DFT results

ordered Hf<sub>0.625</sub>Ti<sub>0.375</sub>N [C2/m] by DFT-PBEsol -> shortest Ti nearest-neighbour distance 2.173 Å, longest center-to-vertex distance in the Ti coordination polyhedron 2.184 Å
Nb2MoO6 [P42/mnm], -2.25% uniaxial strain along [001] by DFT (r2SCAN) -> length of lattice vector a 4.955 Å, cell parameter along the c axis 8.390 Å, theoretical density 6.091 g/cm³, mean nearest-neighbor separation 2.014 Å, shortest Mo nearest-neighbour distance 2.052 Å, longest center-to-vertex distance in the Mo coordination polyhedron 2.099 Å
WTa<sub>3</sub>C<sub>4</sub> [Pmmm] by PET-OMAD-S (machine-learned potential) -> ΔE<sub>f</sub> -0.5 eV/atom
TaCa<sub>2</sub>ScO<sub>6</sub> [Pmm2] by MACE-MPA-0 (machine-learned potential) (remark: without LO-TO splitting) -> ω<sub>max</sub>(Γ) 794 cm⁻¹
MoVTaO<sub>8</sub> [Cm], (100) in-plane biaxial strain of -4.5%, no out-of-plane cell relaxation by DFT (r2SCAN) -> computed band gap 1.3 eV
Ni<sub>3</sub>PdGe<sub>4</sub> [Pm], (010)-plane biaxial strain: -2.4% by optB86b-vdW -> computed band gap 0.0 eV
chalcopyrite MgSiN2 [I-42d], -2.4% biaxial strain in the (001) plane by DFT-PBEsol -> volume per atom 10 Å³ per atom
Si<sub>15</sub>C [Amm2] by GFN1-xTB (tight binding) -> softest optical mode frequency at q = 0 (negative if unstable) 73.55 cm⁻¹
AlIn<sub>3</sub>B<sub>2</sub>N<sub>6</sub> [Cm], at 5 gigapascals by SevenNet-l3i5 (machine-learned potential) -> volume per atom 11 Å³ per atom
magnesium orthogermanate (Mg<sub>2</sub>GeO<sub>4</sub>) [P-3m1] by DFT (r2SCAN) -> elastic stiffness constant C<sub>13</sub> 62.01 GPa, elastic stiffness constant C<sub>33</sub> 343.4 GPa, elastic stiffness constant C<sub>44</sub> 69.25 GPa
ε-indium(II) selenide [P-6m2] by DFT (LDA) -> softest optical mode frequency at q = 0 (negative if unstable) 18.05 cm⁻¹
Pb<sub>3</sub>Ag [P6<sub>3</sub>/mmc] by EAM (force field) -> volume per atom 27 Å³ per atom
ZnCuO<sub>2</sub> [P-4m2] by DFT (LDA) -> magnetic moment per atom 0.2 Bohr magnetons per atom
Mo<sub>2</sub>WNbSe<sub>8</sub> [P3m1], at 2 gigapascals by GFN1-xTB (tight binding) -> computed band gap 0.0 eV
W<sub>4</sub>Ti<sub>3</sub> [Fmmm] by EAM (force field) (remark: without LO-TO splitting) -> ω<sub>max</sub>(Γ) 279 cm⁻¹
ordered W<sub>0.25</sub>Mo<sub>0.75</sub>Te<sub>2</sub> [Imm2], ε_[001] = +1.5%, uniaxial by DFT (r2SCAN) -> hole effective mass m<sub>h</sub>* harmonically averaged over directions 1.259 mₑ
ordered In<sub>0.5</sub>Ga<sub>0.5</sub>Sb [P3m1] by DFT-PBEsol -> ΔE<sub>f</sub> -0.1 eV/atom
InCuNF [P3m1] by DFT (r2SCAN) -> ΔE<sub>f</sub> -0.6 eV/atom
MoCrN<sub>2</sub> [Pnnm] by DFT-PBE (remark: doubtful: the cells may differ in a second way, such as a distortion that only some of them made, so their differences needn't come from the stated change) -> electronic DOS in a window of about ±0.4 eV centered on the Fermi energy 0.628 states/eV per atom, ΔE relative to the Cc configuration 4.330 meV per atom
ordered In<sub>0.25</sub>Ga<sub>0.75</sub>Sb [Amm2] by PET-OMat-S (machine-learned potential) (remark: without LO-TO splitting) -> ω<sub>max</sub>(Γ) 200 cm⁻¹
rutile TiO2 [P42/mnm], +3% shear strain between [001] and [100] by DFT-PBEsol -> mean nearest-neighbor separation 1.935 Å, shortest Ti nearest-neighbour distance 1.935 Å, longest center-to-vertex distance in the Ti coordination polyhedron 1.978 Å
MnCs<sub>2</sub>Te<sub>2</sub> [Ibam], ε_[010] = -4.5%, uniaxial by DFT (r2SCAN) -> length of lattice vector a 8.171 Å, lattice parameter b 14.73 Å, cell parameter along the c axis 7.277 Å, theoretical density 4.367 g/cm³, mean nearest-neighbor separation 3.173 Å, shortest Mn nearest-neighbour distance 2.777 Å [experiment: MnCs2Te2 (Ibam): a = 7.963, b = 15.198, c = 7.139 Å (diffraction, on the paper's own axes)]
Mg4HfSiO8 [C2/m] by MACE-MPA-0 (machine-learned potential) -> bulk modulus B<sub>0</sub> 146 GPa
ordered Sn<sub>0.3</sub>Ge<sub>0.6</sub>Si<sub>0.1</sub> [R3m], (0001)-plane biaxial strain: +1% by DFT-PBEsol -> length of lattice vector a 4.230 Å, cell parameter along the c axis 51.03 Å, theoretical density 5.166 g/cm³, mean nearest-neighbor separation 2.526 Å, shortest Si nearest-neighbour distance 2.405 Å, longest center-to-vertex distance in the Si coordination polyhedron 2.592 Å
Al<sub>2</sub>GaScN<sub>4</sub> [Pm], (001)-plane biaxial strain: +0.8% by DFT-PBE -> conduction-band effective mass 0.30 mₑ
Co5Rh [Pmm2] by MACE-MPA-0 (machine-learned potential) (remark: without LO-TO splitting) -> ω<sub>max</sub>(Γ) 269 cm⁻¹
NbZr<sub>2</sub>Hf<sub>2</sub>O<sub>10</sub> [R-3m] by MACE-MPA-0 (machine-learned potential) -> softest optical mode frequency at q = 0 (negative if unstable) 69.42 cm⁻¹
In<sub>3</sub>Na [Pm-3m] by DFT-PBEsol -> bulk modulus B<sub>0</sub> 36 GPa
ZrHfN2 [P4/mmm] by DFT (LDA) -> electronic DOS in a window of about ±0.2 eV centered on the Fermi energy 0.300 states/eV per atom, mean magnitude of the group velocity on the Fermi surface 10.33 10⁵ m/s
Sc<sub>2</sub>SeTe<sub>2</sub>, 2D sheet by DFT (r2SCAN) -> VBM depth below vacuum 5.6 eV
CoFe<sub>3</sub>B<sub>4</sub> [Imm2], ε_[100] = -0.5%, uniaxial by SCAN -> electronic DOS in a window of about ±0.2 eV centered on the Fermi energy 0.380 states/eV per atom, near-E<sub>F</sub> spin polarization -41.65 %, largest on-site spin moment 1.965 μ_B, elastic strain energy 0.210 meV per atom, uniaxial stress (+ tensile, − compressive) -1.867 GPa
Mn<sub>2</sub>MgSe<sub>4</sub> [Fd-3m], treated as non-magnetic by DFT-PBE (remark: doubtful) -> electronic DOS in a window of about ±0.4 eV centered on the Fermi energy 1.597 states/eV per atom